Task: estimate the r²SCAN result for a (010)-oriented surface of InSn [Cmme] (9.3 Å film).
Answer: surface energy 0.4 J/m²

Q: What does DFT-LDA give for a sheet of tetragonal FeTe [P4/nmm] (3 layers)?
A: The work function φ is 4.6 eV.
In experiments on FeTe (P4/nmm), the work function is 4.43 eV (film, 10 layers, (001) face, UPS).

Task: estimate the PET-OMAD-S+D3(BJ) (machine-learned potential) result for a Ba-on-Rb substitution (Ba_{Rb}) in Cs3RbF4 [Pm-3m] (1 in 4).
Answer: energy of substitution -1.2 eV

Q: What does DFT-LDA give for GeSb2SeTe3 [R3m]?
A: The ΔE_f is -0.1 eV atom⁻¹.

Q: What does r²SCAN+rVV10 give for a neutral missing Te atom (v_{Te}) (site 1 of 4) in BiSb3Se2Te4 [P1] (30-atom cell, from the pure elements) (remark: doubtful: it includes the strain energy of another functional's geometry)?
A: The formation enthalpy is 1.4 eV.

Task: estimate the GGA-PBEsol result for the (110) surface of Li3Sb [Fm-3m] (9.2 Å film).
Answer: mean NN distance 2.702 angstrom, extent of the slab's atomic coordinates along the surface normal 7.154 angstrom and min. internuclear distance 2.673 angstrom

Task: estimate the revPBE+D3(BJ) result for the (100) surface of Ga2BAs3 [Imm2] (5.7 Å film).
Answer: calculated bandgap energy 0.3 eV

Task: estimate the GGA-PBEsol result for Pt [Cmcm].
Answer: lattice constant a 2.725 angstrom, cell length b 4.725 angstrom, length of lattice vector c 4.698 angstrom, density ρ 21.43 g/cm^3, mean NN distance 2.725 angstrom and average distance from Pt to its 12 nearest neighbors 2.777 angstrom
Experimentally, Pt (fcc, Fm-3m) has a density of 21.4 g/cm³ (293 K).